DFT results

Cd3HgSeTe3 [P3m1] / Stillinger-Weber (force field) / volume 32.3 Å³/atom
C₄H₅NO₃ [P2₁2₁2₁, no. 19], P = 2 GPa / r2SCAN+rVV10 / volume 8.0 Å³/atom; vs experimental value: C4H5NO3 (P212121) at ambient pressure: volume = 9.60 Å³/atom (295 K, diffraction)
CdAs₂S₄ [R3̄m, no. 166] / HSE06+D3 / calculated smallest direct gap 1.697 eV
Sc₃As₂S [P6₃/mmc, no. 194] / WC / density of states within about 0.4 eV of the Fermi level 0.344 states/eV per atom
WSeTe [P1, no. 1] / rev-vdW-DF2 / volume 24.0 Å³/atom
MoP₂ [Cmc2₁, no. 36] / vdW-DF-cx / density of states within about 0.2 eV of the Fermi level 0.167 states/eV per atom / energy relative to the C2/m structure -20.29 meV/atom
Fe₅Tl [P4/mmm, no. 123] / optPBE-vdW / energy of formation 0.27 eV/atom
Mo₂SnS₃Se₃ [P3m1, no. 156] / LDA (remark: doubtful: it includes the strain energy of another functional's geometry) / energy of formation -0.54 eV/atom
CrCo₂PtN [P4/mmm, no. 123] / M06-SX / largest spin moment on one atom 2.921 μB
NiAs-type AlAs [P6₃/mmc, no. 194], +1% uniaxial deformation along [0001] / TPSS / density of states within about 0.2 eV of the Fermi level 0.222 states/eV per atom / mean Fermi velocity 5.980 10⁵ m/s / energy relative to the unstrained cell 0.411 meV/atom / uniaxial stress, positive in tension 1.071 GPa
Ni2InSn3 [P-4m2] / r2SCAN+rVV10 / density of states within about 0.4 eV of the Fermi level 0.328 states/eV per atom / energy relative to the Pn-3m order 0.661 meV/atom
Ir₂Sn₂SeS [Pc, no. 7], ε_biax = -1.2% in the (010) plane / r2SCAN / energy relative to the unstrained cell 5.104 meV/atom / mean in-plane stress, positive in tension -3.531 GPa
delta3-MoN / HSE06 / energy of formation -0.40 eV/atom; vs experimental value: MoN (phase not stated): formation enthalpy = -17 kcal/mol
BiNbO4 [P-1], -1% biaxial strain in the (010) plane / r2SCAN (remark: doubtful) / mean electron mass 1.03 m_e
Y6As2SbBi3 [C2/m] / r2SCAN / volume 28.9 Å³/atom
RbHg2ScTe4 [I222] / GLLB-SC / hole mass (harmonic mean over directions) 1.364 m_e
BaCdAsF [P4/nmm], +1.5% uniaxial strain along [001] / HSE06 / mean electron mass 0.26 m_e
BaCaMn₄As₄ [Pm, no. 6], (001) plane strained biaxially by +2%, remaining dimensions unchanged / HSE06 / density of states within about 0.2 eV of the Fermi level 0.116 states/eV per atom / largest spin moment on one atom 4.227 μB
C16H4F6P2Te2 [P-1] / r2SCAN+D3(BJ) / volume 13.4 Å³/atom
LaCrCl₂F₄ [I4/mmm, no. 139] / r2SCAN+rVV10 / largest spin moment on one atom 2.531 μB / orbital moment of the most magnetic element -0.030 μB
Pb2MgSnS4 [Pmm2] / LDA / volume 22.5 Å³/atom
Ti₈Co₇Ir [I4/mmm, no. 139], P = 16 GPa / PBEsol / density of states within about 0.4 eV of the Fermi level 1.121 states/eV per atom / spin polarisation near the Fermi level 5.28 % / largest spin moment on one atom 0.889 μB
NbRu₄Al₃ [I4/mmm, no. 139] / HSE06 / density of states within about 0.4 eV of the Fermi level 0.311 states/eV per atom
Hf4TiBN4 [I4/m] / r2SCAN / volume 11.6 Å³/atom